Computed values

According to r²SCAN, NaN3 (R-3m) has a mean electron effective mass of 1.49 electron masses.
At the LDA level, Ga3AlAs4 (P-4m2) shows a volume of 22.3 Å³ per atom.
At the GGA-PBEsol level, O3-NaCoO2 (R-3m) shows a mean electron effective mass of 1.06 electron masses.
According to GGA-PBE, In (Cmce) has a volume of 29.8 Å³ per atom. Measurements on In (I4/mmm) find a volume of 26.14 Å³/atom (diffraction).